Calculated properties

1. cubic SnCoV [F-43m], on the lattice of NbCoSn: GGA-PBEsol net magnetization 0.00 μB/atom
2. half-Heusler ZnLiAs [F-43m], -3% biaxial strain in the (001) plane, other dimensions held: HSE06@PBE calculated minimum vertical band gap 1.859 eV [experiment: unstrained ZnLiAs (F-43m): band gap 1.51 eV (300 K, optical absorption edge)]
3. B2 InY: LDA density of states within about 0.2 eV of the Fermi energy 0.460 states/eV per atom, average electron speed at the Fermi level 4.043 10⁵ m/s
4. cubic Au [Fm-3m]: r²SCAN resistivity ρ at 300 K 2.9 μΩ·cm [experiment: resistivity 2.22 μΩ cm (fcc, 298 K)]